We ran PBEsol on Ba2O9SrTi3 in Cmmm ((001) in-plane biaxial strain of +1.5%) and found that its calculated minimum vertical band gap is 1.896 eV.

We ran LDA on N2ScTi in P4/mmm and found that its θD from elastic constants is 961.8 K.

We ran PBEsol on Ga2N5Sc2Y in R3m and found that its calculated minimum vertical band gap is 1.372 eV.

Measurements on AuBr (I41/amd) find a volume of 27.85 Å³/atom (diffraction). When AuBr in Fm-3m is calculated with LDA, the volume is 21.7 Å^3/atom.

When Ge4N4OS in Cm ((001) in-plane biaxial strain of -3%) is calculated with LDA (remark: doubtful), the orientationally averaged effective hole mass (harmonic average) is 2.041 mₑ.

We ran PBE on CoLa2S6Ti in Fm-3m (remark: doubtful) and found that its mean density of states in a window of roughly ±0.2 eV centred on EF is 0.256 states/eV per atom, its spin polarisation in the vicinity of the Fermi level is 35.81 % and its highest spin magnetic moment among all atomic sites is 0.558 μ_B.

We ran PET-MAD-S 1.6 (machine-learned potential) on CN2Nb3 in P-3m1 and found that its volume is 11.1 Å^3/atom.

When Mn3PtTe4 in C2/m (FM) is calculated with r2SCAN+rVV10 (remark: doubtful: it includes the strain energy of another functional's geometry), the ΔHf is -0.29 eV atom⁻¹.